When B2 ScCu [Pm-3m] is calculated with r2SCAN+D3, the atomic volume is 16.6 Å3/atom. Experiment gives ScCu (Pm-3m) a volume of 17.26 Å³/atom (diffraction).
When Al4W [Cm, no. 8] is calculated with rev-vdW-DF2, the atomic volume is 16.1 Å3/atom.
We ran LAK on ZrLa2S5 [Pnma, no. 62] and found that its atomic volume is 23.2 Å3/atom. Experimentally, it has a volume of 21.71 Å³/atom (100 K, diffraction).
When orpiment (arsenic trisulfide) [P21/c, no. 14] is calculated with PBE (remark: it relaxed far from the starting structure), the atomic volume is 29.4 Å3/atom. Experiment gives it a volume of 23.38 Å³/atom (diffraction).
When Tl2TeI6 [P21/c] is calculated with revPBE (remark: it relaxed far from the starting structure), the atomic volume is 55.4 Å3/atom. In experiments on Tl2TeI6 (P21/c), the volume is 40.12 Å³/atom (diffraction).
When Heusler TiCo2Si is calculated with PBE, the atomic volume is 11.9 Å3/atom.
We ran vdW-DF-cx on RbAuCl4 (rubidium tetrachloroaurate) [C2/c, no. 15] and found that its atomic volume is 29.0 Å3/atom. Experimentally, it has a volume of 29.33 Å³/atom (diffraction).
We ran SCAN on cementite-type Pd3Si and found that its atomic volume is 14.3 Å3/atom.
When LuNiSi3 [Cmmm] is calculated with r2SCAN+rVV10, the atomic volume is 15.5 Å3/atom.
When MoBi2O6 [P21/c, no. 14] is calculated with r2SCAN0, the atomic volume is 15.1 Å3/atom. In experiments on MoBi2O6 (Pca21), the volume is 13.59 Å³/atom (diffraction).
We ran rVV10 on MoPt2-type Pt2V and found that its atomic volume is 15.1 Å3/atom. In the lab, Pt2V (Immm) shows a volume of 14.39 Å³/atom (diffraction).
We ran r²SCAN on KSb [P21/c] and found that its atomic volume is 38.7 Å3/atom. In experiments on it, the volume is 37.95 Å³/atom (diffraction).
We ran revPBE on B2 AuY [Pm-3m, no. 221] and found that its atomic volume is 23.9 Å3/atom. As measured, it has a volume of 22.54 Å³/atom (diffraction).
When α-tellurium dioxide [P41212, no. 92] is calculated with r2SCAN+D3, the atomic volume is 14.7 Å3/atom. Experimentally, it has a volume of 14.66 Å³/atom (diffraction).
When NbI5 (niobium pentaiodide) [P-1, no. 2] is calculated with PBE0, the atomic volume is 46.0 Å3/atom. Measurements on NbI5 (P-1) find a volume of 37.95 Å³/atom (diffraction).
When PbBrF (lead fluorobromide) [P4/nmm, no. 129] is calculated with r2SCAN, at 300 K with vibrations, the atomic volume is 23.2 Å3/atom. Experiment gives PbBrF (P4/nmm) a volume of 22.10 Å³/atom (diffraction).
We ran LDA on Ba4Ge3S9Cl2 [P63] and found that its atomic volume is 26.1 Å3/atom. When it is measured, the volume is 27.96 Å³/atom (293 K, diffraction).
We ran PBE0 on C14 Cr2Ti [P63/mmc, no. 194] and found that its atomic volume is 13.7 Å3/atom. When it is measured, the volume is 14.05 Å³/atom (diffraction).
We ran BLYP on CrB-type NiPr and found that its atomic volume is 23.8 Å3/atom. When it is measured, the volume is 22.06 Å³/atom (diffraction).
When In4P6S18 [P21/c, no. 14] is calculated with r²SCAN, the atomic volume is 23.8 Å3/atom. Experiment gives it a volume of 22.39 Å³/atom (diffraction).
We ran r2SCAN+D3 on Mn7SiO12 [I41/acd, no. 142] (remark: D3 may have made this false) and found that its atomic volume is 10.5 Å3/atom. As measured, it has a volume of 10.38 Å³/atom (diffraction).
We ran HSEsol on triclinic zinc molybdate and found that its atomic volume is 14.2 Å3/atom. As measured, it has a volume of 14.27 Å³/atom (diffraction).
We ran PBE0 on ZnErCsTe3 [Cmcm, no. 63] and found that its atomic volume is 36.7 Å3/atom. Experiment gives it a volume of 35.01 Å³/atom (153 K, diffraction).
We ran r2SCAN+D4 on chalcopyrite LiInTe2 [I-42d] and found that its atomic volume is 32.9 Å3/atom.